| crystal | symmetry | functional | volume per atom [Å³/atom] | expt. |
|---|---|---|---|---|
| alpha-beryllium sulphate | - | GGA-PBEsol | 11.9 | volume 11.59 Å³/atom (diffraction) |
| layered LiCoO2 | R-3m | GGA-PBE | 8.3 | volume 8.06 Å³/atom (diffraction) |